First-principles data

| formula | space group | case | functional | remark | calculated Eg [eV] | experiment |
|---|---|---|---|---|---|---|
| NaScSe2O6 | Pnma, #62 | structure from r2SCAN relaxation | PBE0 | - | 6.13 | optical gap = 5.5 eV (298 K, UV-vis diffuse reflectance) |
| In2Li2SiS6 | Cc, #9 | structure from r2SCAN relaxation | QSGW with the vertex | - | 4.14 | band gap = 3.61 eV (powder) |
| α-KNO3 | - | - | DFT (PBEsol) | - | 2.99 | - |
| cesium cadmium telluride Cs2Cd3Te4 | Ibam, #72 | at the r2SCAN+rVV10 geometry | G0W0 from HSE06 | - | 3.08 | band gap = 2.45 eV (single crystal, direct, undoped) |
| B1 SrO | - | structure from r2SCAN relaxation | TASK | - | 4.92 | band gap = 5.8 eV |
| defect chalcopyrite Ga2ZnS4 | - | - | r2SCANh | - | 3.59 | - |
| calcium iron oxide Ca2Fe2O5 | Pnma, #62 | - | AM05 | - | 0.11 | - |
| perovskite SnBaO3 | - | structure from r2SCAN relaxation | QSGW with the vertex | - | 3.72 | band gap = 3.1 eV (perovskite) |
| tetragonal CsPb2Br5 | I4/mcm | - | DFT (r2SCAN) | - | 3.46 | optical gap = 3.4 eV (tetragonal layered, single crystal, UV-vis absorption) |
| tantalum chloride TaCl3 | C2/m, #12 | - | B3LYP | it relaxed far from the starting structure | 1.84 | - |
| cesium gadolinium mercury selenide CsGdHgSe3 | Cmcm, #63 | - | RPBE | - | 1.27 | band gap = 2.54 eV (orthorhombic, single crystal, (010) face) |
| InSb2Se4Br | C2/m, #12 | - | r2SCANh | - | 1.76 | band gap = 1.35 eV (UV-vis diffuse reflectance) |
| alpha-Cd3P2 | P4_2/nmc, #137 | - | PBE0 | - | 1.27 | band gap = 0.5 eV (bulk) |
| NaB3O5 | P2_1/c, #14 | - | HSEsol | - | 7.07 | - |
| potassium vanadium oxide KVO3 | Pbcm, #57 | - | B3LYP | - | 4.96 | band gap = 3.1 eV (powder, 295 K, diffuse reflectance) |
| eulytine (Bi4Si3O12) | - | - | hybrid DFT (HSE06) | - | 5.37 | optical gap = 4.35 eV (single crystal, transmission cut-off wavelength) |